Computed values

crystal, space group, functional, result, experiment
NaK2AlF6, "Fm-3m, cubic", MS-B86bl, average volume per atom 14.5 A^3/atom, volume = 13.36 Å³/atom (diffraction)
CsRbLi2S2, "P4mm, tetragonal", PET-OMat-S (machine-learned potential), lowest q = 0 optical phonon frequency ν_opt (minus sign if imaginary) 65.14 cm-1, -
HfV2O4, Imma, HSE06, lowest q = 0 optical phonon frequency ν_opt (minus sign if imaginary) 51.59 cm-1, -
BaAgO2, "P4/mmm, tetragonal", PBEsol, E_form -1.51 eV atom⁻¹, -